NaCdCrCl6 (P-31c); r2SCAN+U+rVV10; principal component of the electric field gradient at the chromium site: -0.075 ×10²¹ V/m²; EFG asymmetry parameter η at the Cr site: 0.07; magnitude of e²qQ/h at the Cr site: 0.271 MHz; highest nuclear quadrupole resonance frequency of chromium: 0.136 MHz; principal component of the electric field gradient at the chlorine site: -11.0 ×10²¹ V/m²; EFG asymmetry parameter η at the Cl site: 0.83
Y3Fe2 (P4/mbm); r2SCAN meta-GGA; principal component of the electric field gradient at the iron site: 3.07 ×10²¹ V/m²; EFG asymmetry parameter η at the Fe site: 0.20
C12H8Br2CoN4 (Pnnm); r2SCAN+rVV10; principal component of the electric field gradient at the cobalt site: 10.9 ×10²¹ V/m²; EFG asymmetry parameter η at the Co site: 0.87; magnitude of e²qQ/h at the Co site: 111 MHz; highest nuclear quadrupole resonance frequency of cobalt: 21.8 MHz; principal component of the electric field gradient at the bromine site: -16.3 ×10²¹ V/m²; EFG asymmetry parameter η at the Br site: 0.11
RaYbAgSe3 (Cmcm); r2SCAN+rVV10; principal component of the electric field gradient at the silver site: -2.62 ×10²¹ V/m²; EFG asymmetry parameter η at the Ag site: 0.32; principal component of the electric field gradient at the radium site: 5.01 ×10²¹ V/m²; EFG asymmetry parameter η at the Ra site: 0.29
LaY4Te5 (Immm); r2SCAN+rVV10; principal component of the electric field gradient at the lanthanum site: -5.01 ×10²¹ V/m²; EFG asymmetry parameter η at the La site: 0.11; magnitude of e²qQ/h at the La site: 24.9 MHz; highest nuclear quadrupole resonance frequency of lanthanum: 5.34 MHz
AmOBr (P4/nmm); r2SCAN meta-GGA; principal component of the electric field gradient at the oxygen site: -1.01 ×10²¹ V/m²; EFG asymmetry parameter η at the O site: 0.00; magnitude of e²qQ/h at the O site: 0.626 MHz; highest nuclear quadrupole resonance frequency of oxygen: 0.188 MHz; principal component of the electric field gradient at the bromine site: -6.33 ×10²¹ V/m²; EFG asymmetry parameter η at the Br site: 0.00
MgZr4S8 (C2/m); r2SCAN meta-GGA; principal component of the electric field gradient at the magnesium site: -0.62 ×10²¹ V/m²; EFG asymmetry parameter η at the Mg site: 0.01; magnitude of e²qQ/h at the Mg site: 2.97 MHz; highest nuclear quadrupole resonance frequency of magnesium: 0.892 MHz
Ba2ReO5(OH) (Cm); r2SCAN meta-GGA; principal component of the electric field gradient at the barium site: -10.3 ×10²¹ V/m²; EFG asymmetry parameter η at the Ba site: 0.85; magnitude of e²qQ/h at the Ba site: 58.5 MHz; highest nuclear quadrupole resonance frequency of barium: 32.6 MHz; principal component of the electric field gradient at the rhenium site: 43.6 ×10²¹ V/m²; EFG asymmetry parameter η at the Re site: 0.13
La2Cu3Zn5 (P-4m2); r2SCAN meta-GGA; principal component of the electric field gradient at the lanthanum site: 3.49 ×10²¹ V/m²; EFG asymmetry parameter η at the La site: 0.49; magnitude of e²qQ/h at the La site: 17.4 MHz; highest nuclear quadrupole resonance frequency of lanthanum: 3.63 MHz
Sc2NiIn2Sn4 (Cmmm); r2SCAN meta-GGA; principal component of the electric field gradient at the scandium site: -0.12 ×10²¹ V/m²; EFG asymmetry parameter η at the Sc site: 0.26; magnitude of e²qQ/h at the Sc site: 0.646 MHz; highest nuclear quadrupole resonance frequency of scandium: 0.137 MHz; principal component of the electric field gradient at the nickel site: -0.56 ×10²¹ V/m²; EFG asymmetry parameter η at the Ni site: 0.32
FeNi2Pd5 (Pbam); r2SCAN meta-GGA; principal component of the electric field gradient at the iron site: -1.88 ×10²¹ V/m²; EFG asymmetry parameter η at the Fe site: 0.47; principal component of the electric field gradient at the nickel site: 2.85 ×10²¹ V/m²; EFG asymmetry parameter η at the Ni site: 0.69; magnitude of e²qQ/h at the Ni site: 11.2 MHz; highest nuclear quadrupole resonance frequency of nickel: 6.01 MHz
Cs2HgPuBr6 (Pmmn); r2SCAN+U; principal component of the electric field gradient at the cesium site: 3.13 ×10²¹ V/m²; EFG asymmetry parameter η at the Cs site: 0.75; magnitude of e²qQ/h at the Cs site: 0.259 MHz; highest nuclear quadrupole resonance frequency of cesium: 0.052 MHz
InI (Cmcm); r2SCAN+rVV10; principal component of the electric field gradient at the indium site: -3.56 ×10²¹ V/m²; EFG asymmetry parameter η at the In site: 0.65; magnitude of e²qQ/h at the In site: 66.5 MHz; highest nuclear quadrupole resonance frequency of indium: 10.7 MHz; principal component of the electric field gradient at the iodine site: 1.39 ×10²¹ V/m²; EFG asymmetry parameter η at the I site: 0.58; vs lab value: field gradient asymmetry 0.7 (for In, give or take 0.1, at room temperature, by solid-state NMR, on a powder), quadrupole coupling 44 MHz (for In, for ¹¹⁵In, at room temperature, by solid-state NMR, on a powder)
ScZr2Ag (P4mm); r2SCAN meta-GGA; principal component of the electric field gradient at the scandium site: 0.10 ×10²¹ V/m²; EFG asymmetry parameter η at the Sc site: 0.00; magnitude of e²qQ/h at the Sc site: 0.547 MHz; highest nuclear quadrupole resonance frequency of scandium: 0.117 MHz; principal component of the electric field gradient at the silver site: -4.05 ×10²¹ V/m²; EFG asymmetry parameter η at the Ag site: 0.00
C13H19NO5 (P21); r2SCAN+rVV10; principal component of the electric field gradient at the nitrogen site: -8.55 ×10²¹ V/m²; EFG asymmetry parameter η at the N site: 0.11; magnitude of e²qQ/h at the N site: 4.23 MHz; highest nuclear quadrupole resonance frequency of nitrogen: 3.28 MHz
YMg4Pd2 (P42/mnm); r2SCAN meta-GGA; principal component of the electric field gradient at the palladium site: 5.35 ×10²¹ V/m²; EFG asymmetry parameter η at the Pd site: 0.46; magnitude of e²qQ/h at the Pd site: 85.3 MHz; highest nuclear quadrupole resonance frequency of palladium: 24.6 MHz
BaMg2Ga (P4/nmm); r2SCAN meta-GGA; principal component of the electric field gradient at the barium site: 7.69 ×10²¹ V/m²; EFG asymmetry parameter η at the Ba site: 0.00; magnitude of e²qQ/h at the Ba site: 43.9 MHz; highest nuclear quadrupole resonance frequency of barium: 21.9 MHz; principal component of the electric field gradient at the gallium site: 2.03 ×10²¹ V/m²; EFG asymmetry parameter η at the Ga site: 0.00
Sc3MnIn3Ge2 (P-62m); r2SCAN meta-GGA; principal component of the electric field gradient at the scandium site: 0.42 ×10²¹ V/m²; EFG asymmetry parameter η at the Sc site: 0.06; magnitude of e²qQ/h at the Sc site: 2.22 MHz; highest nuclear quadrupole resonance frequency of scandium: 0.475 MHz; principal component of the electric field gradient at the manganese site: 1.61 ×10²¹ V/m²; EFG asymmetry parameter η at the Mn site: 0.00
NaPbCrF6 (P-31c); r2SCAN+U; principal component of the electric field gradient at the sodium site: 0.67 ×10²¹ V/m²; EFG asymmetry parameter η at the Na site: 0.00; magnitude of e²qQ/h at the Na site: 1.68 MHz; highest nuclear quadrupole resonance frequency of sodium: 0.838 MHz; principal component of the electric field gradient at the lead site: -1.80 ×10²¹ V/m²; EFG asymmetry parameter η at the Pb site: 0.00
Pa2N3F (C2/m); r2SCAN meta-GGA; principal component of the electric field gradient at the fluorine site: -0.89 ×10²¹ V/m²; EFG asymmetry parameter η at the F site: 0.15
Sr2Pd6SnP (R-3m); r2SCAN meta-GGA; principal component of the electric field gradient at the phosphorus site: 2.99 ×10²¹ V/m²; EFG asymmetry parameter η at the P site: 0.00
Zr6In5Ga (Immm); r2SCAN meta-GGA; principal component of the electric field gradient at the gallium site: -8.87 ×10²¹ V/m²; EFG asymmetry parameter η at the Ga site: 0.21; magnitude of e²qQ/h at the Ga site: 36.7 MHz; highest nuclear quadrupole resonance frequency of gallium: 18.5 MHz
Be (P63/mmc); r2SCAN meta-GGA; principal component of the electric field gradient at the beryllium site: -0.03 ×10²¹ V/m²
K2Bi2SnS6 (C2/m); r2SCAN+rVV10; principal component of the electric field gradient at the potassium site: -1.70 ×10²¹ V/m²; EFG asymmetry parameter η at the K site: 0.41; magnitude of e²qQ/h at the K site: 2.48 MHz; highest nuclear quadrupole resonance frequency of potassium: 1.27 MHz; principal component of the electric field gradient at the bismuth site: 4.98 ×10²¹ V/m²; EFG asymmetry parameter η at the Bi site: 0.64
TaCrMn4 (F-43m); r2SCAN meta-GGA; principal component of the electric field gradient at the tantalum site: 0.40 ×10²¹ V/m²; EFG asymmetry parameter η at the Ta site: 0.00; magnitude of e²qQ/h at the Ta site: 30.7 MHz; highest nuclear quadrupole resonance frequency of tantalum: 6.58 MHz; principal component of the electric field gradient at the chromium site: 0.56 ×10²¹ V/m²; EFG asymmetry parameter η at the Cr site: 0.00
CaLa3N4 (Pm-3m); r2SCAN meta-GGA; principal component of the electric field gradient at the calcium site: 0.00 ×10²¹ V/m²; principal component of the electric field gradient at the lanthanum site: -2.66 ×10²¹ V/m²; EFG asymmetry parameter η at the La site: 0.00; magnitude of e²qQ/h at the La site: 13.3 MHz; highest nuclear quadrupole resonance frequency of lanthanum: 2.84 MHz
Sr2Ni3N2 (Cmce); r2SCAN meta-GGA; principal component of the electric field gradient at the strontium site: -7.72 ×10²¹ V/m²; EFG asymmetry parameter η at the Sr site: 0.86; magnitude of e²qQ/h at the Sr site: 57.0 MHz; highest nuclear quadrupole resonance frequency of strontium: 8.90 MHz; principal component of the electric field gradient at the nitrogen site: 2.03 ×10²¹ V/m²; EFG asymmetry parameter η at the N site: 0.78
Mg4AuGe (P4/mmm); r2SCAN meta-GGA; principal component of the electric field gradient at the magnesium site: -0.10 ×10²¹ V/m²; EFG asymmetry parameter η at the Mg site: 0.66; magnitude of e²qQ/h at the Mg site: 0.497 MHz; highest nuclear quadrupole resonance frequency of magnesium: 0.139 MHz; principal component of the electric field gradient at the germanium site: 2.51 ×10²¹ V/m²; EFG asymmetry parameter η at the Ge site: 0.00
Y2Fe3Al9 (Cmcm); r2SCAN meta-GGA; principal component of the electric field gradient at the yttrium site: 2.46 ×10²¹ V/m²; EFG asymmetry parameter η at the Y site: 0.53
SrPd9Pt3 (C2/m); r2SCAN meta-GGA; principal component of the electric field gradient at the strontium site: 0.85 ×10²¹ V/m²; EFG asymmetry parameter η at the Sr site: 0.11; magnitude of e²qQ/h at the Sr site: 6.30 MHz; highest nuclear quadrupole resonance frequency of strontium: 1.05 MHz
Ba6Mg5Zn (Cmmm); r2SCAN meta-GGA; principal component of the electric field gradient at the zinc site: 0.60 ×10²¹ V/m²; EFG asymmetry parameter η at the Zn site: 0.45; magnitude of e²qQ/h at the Zn site: 1.78 MHz; highest nuclear quadrupole resonance frequency of zinc: 0.514 MHz
ordered PdGe0.5Si0.5 (P21/m); r2SCAN meta-GGA; principal component of the electric field gradient at the germanium site: -6.29 ×10²¹ V/m²; EFG asymmetry parameter η at the Ge site: 0.34; magnitude of e²qQ/h at the Ge site: 29.8 MHz; highest nuclear quadrupole resonance frequency of germanium: 4.92 MHz; principal component of the electric field gradient at the silicon site: -2.51 ×10²¹ V/m²; EFG asymmetry parameter η at the Si site: 0.23